First-principles data

Within r2SCAN-L, the (001) surface of Ba2AgO4 [I4/mmm] (19.3 Å film) is found to have a density of states within about 0.2 eV of the Fermi energy of 0.272 states/eV per atom.
Within PBEsol, CuGaTe₂ [P3m1, no. 156] is found to have a density of states within about 0.2 eV of the Fermi energy of 0.238 states/eV per atom and a Fermi velocity averaged over the Fermi surface of 3.337 10⁵ m/s.
Mg₃La₃PdAu₂(101̄0) surface [P6̄2m, no. 189] (6.7 Å film) was studied in HSE06, where its density of states within about 0.2 eV of the Fermi energy equals 0.588 states/eV per atom.
Within PBEsol, fcc Co is found to have a density of states within about 0.2 eV of the Fermi energy of 1.148 states/eV per atom, a Fermi velocity averaged over the Fermi surface of 3.727 10⁵ m/s, a spin polarization P close to the Fermi level of -73.56 %, a largest on-site spin moment of 1.586 μ_B, a MAE (positive for easy axis) of 0.000 meV per atom and a magneto-crystalline anisotropy energy (MAE) per volume (positive values favour an easy axis) of 0.000 MJ/m³. Experiment gives it a magnetic anisotropy constant of -0.07 MJ/m³ (fcc, 298 K). Experiment gives Co (cubic close-packed (fcc), nanocrystalline, Fm-3m) an ordered moment of 1.8 μB (film, 21.6 nm, for Co, 300 K, SQUID magnetometry).